* Pb3CdSe4 (C2/m), -0.75% biaxial strain in the (010) plane: HSE12 computed smallest direct gap 1.500 eV
* Al₃As₂Sb (I4̄m2, #119), +2.25% biaxial strain in the (110) plane: MS2 computed smallest direct gap 1.516 eV
* YCaNaF₆ (P3, #143): WC computed smallest direct gap 7.725 eV
* ordered Mg₀.₇₅Cd₀.₂₅O (Pmm2, #25): DFT-LDA computed smallest direct gap 2.089 eV
* ordered In₀.₂Al₀.₈N (R3̄m, #166), +1.6% biaxial strain in the (0001) plane: HSE06 hybrid DFT computed smallest direct gap 4.362 eV; vs lab value: In0.2Al0.8N (alloy, P63mc): band gap = 4.44 eV (film, in the basal plane, 300 K, spectroscopic ellipsometry)
* HgZn7Se8 (P3m1), on the lattice of HgZn7S8: HSE06 hybrid DFT computed smallest direct gap 1.793 eV
* wurtzite zinc monoxide (P6₃mc, #186): r2SCANh computed smallest direct gap 2.111 eV; vs lab value: band gap = 3.3 eV (hexagonal)
* Sr₄GeSe₅ (I4, #79): HSE06 hybrid DFT computed smallest direct gap 3.280 eV
* CdPbSe₂ (R3̄m, #166), +2% uniaxial strain along [0001], other dimensions held: mTASK computed smallest direct gap 1.998 eV
* Al₂GaIn₂Sb₅ (Imm2, #44): r2SCAN meta-GGA computed smallest direct gap 0.689 eV
* BiZn₂SbO₆ (R3̄, #148): HISS computed smallest direct gap 4.650 eV, hole mass (harmonic mean over directions) 0.998 m_e, shear modulus (Hill average) 59.96 GPa, Young's modulus (Hill average) 160.2 GPa, elastic constant C11 289.5 GPa, elastic constant C12 137.8 GPa
* Ga₂In₂P₃As (Cmm2, #35): r2SCAN meta-GGA computed smallest direct gap 1.035 eV
* Al₄BAs₅ (R3m, #160): rev-vdW-DF2 computed smallest direct gap 0.310 eV
* rock-salt magnesium selenide, -3% biaxial strain in the (001) plane: QSGW computed smallest direct gap 4.748 eV; vs lab value: unstrained MgSe (zincblende, F-43m): band gap = 4.0 eV
* AlSb (P42/mnm), on the lattice of GaSb: GW (G₀W₀@HSE06) computed smallest direct gap 1.832 eV; vs lab value: unstrained AlSb (F-43m): smallest direct gap = 2.15 eV
* chalcopyrite zinc silicon diphosphide: DD-r2SCANH computed smallest direct gap 2.015 eV; vs lab value: smallest direct gap = 3.03 eV (80 K, thermoreflection)
* YAP (yttrium monoaluminate), -2.4% biaxial strain in the (001) plane, other dimensions held: HSE06 hybrid DFT computed smallest direct gap 7.243 eV
* Sb₄S₃SeTe₂ (R3m, #160), +5.4% shear strain between [11-20] and [1-100]: r2SCAN+D3(BJ)-ATM (remark: doubtful: the gap is so narrow that the bands may be crossed or inverted) computed smallest direct gap 0.242 eV
* H₄PbNCl₃ (R3, #146): GW (G₀W₀@PBE) computed smallest direct gap 4.582 eV
* AlGa₂InAs₄ (Pmm2, #25), +1.6% biaxial strain in the (100) plane: M08-HX computed smallest direct gap 3.479 eV
* bismuth tungsten oxide (Aea2, #41), -0.75% uniaxial strain along [010]: GW (G₀W₀@HSE06) computed smallest direct gap 3.732 eV
* ZnK₄Sb₂ (R3̄m, #166): HSE06 hybrid DFT computed smallest direct gap 1.492 eV, shear modulus (Hill average) 5.74 GPa, Young's modulus (Hill average) 15.03 GPa, elastic constant C11 24.33 GPa, elastic constant C12 7.21 GPa, elastic constant C13 5.48 GPa
* CsK2Cl3 (P-3m1): r2SCAN+D3(BJ) computed smallest direct gap 5.536 eV
* Zr₂CN₄ (P3̄m1, #164): HSE06 hybrid DFT computed smallest direct gap 3.392 eV
* ordered Mg₀.₇₅Zn₀.₂₅O (I4/mmm, #139): rSCAN computed smallest direct gap 4.472 eV
* calcium carbonate (Ama2, #40): DD-r2SCANH computed smallest direct gap 9.350 eV
* orthorhombic tridymite (silicon(IV) oxide) (C222₁, #20), -1% biaxial strain in the (001) plane: DD-RSH-CAM computed smallest direct gap 11.04 eV; vs lab value: unstrained SiO2 (P42/mnm): optical gap = 8.75 eV (single crystal, 290 K, optical absorption threshold)
* Al4PAs3 (Pm): DFT-LDA computed smallest direct gap 1.563 eV
* InGaS2 (Pmn21), -0.8% uniaxial strain along [010]: r2SCAN0 computed smallest direct gap 3.730 eV
* c-boron nitride, +2.25% shear strain between [110] and [001]: HSE06 hybrid DFT computed smallest direct gap 10.23 eV, energy relative to the unstrained cell 4.421 meV/atom, shear stress 10.82 GPa; vs lab value: BN (hexagonal (layered), P63/mmc): smallest direct gap = 6.42 eV (film, 300 K, photocurrent excitation spectroscopy)
* BaMg3O4 (Cmmm): BEEF-vdW computed smallest direct gap 2.349 eV
* zirconium(IV) selenide (R3̄m, #166), at 3 GPa: HSE06+D3(BJ) computed smallest direct gap 1.649 eV; vs lab value: ZrSe2 (P-3m1) at ambient pressure: smallest direct gap = 1.61 eV